| compound | space group | theory | V/N [Å^3/atom] | experiment |
|---|---|---|---|---|
| FeScAlVN4 | P4mm | r2SCAN meta-GGA | 10 | - |
| Mn2BeAs2 | P42/nmc | r2SCAN meta-GGA | 18 | - |
| IrWSe5 | P-1 | r2SCAN+rVV10 | 22 | - |
| Te2O4I | P-1 | r2SCAN+rVV10 | 23 | - |
| ScZrPS6 | C2/c | r2SCAN+rVV10 | 24 | - |
| Al2MoSe4 | P1 | r2SCAN+rVV10 | 23 | - |
| PdB | P2/m | r2SCAN meta-GGA | 11 | - |
| ScFeRu2B2 | P-6m2 | r2SCAN meta-GGA | 13 | - |
| Y10NiAl3 | P63/mmc | r2SCAN meta-GGA | 28 | - |
| BaSrAg2Bi2 | Pnnm | r2SCAN+rVV10 | 31 | - |
| Fe2O3 | C2/m | r2SCAN+U | 11 | Fe2O3 (R-3c): volume 10.06 Å³/atom (diffraction) |
| SnSiF | P2/c | r2SCAN+rVV10 | 21 | - |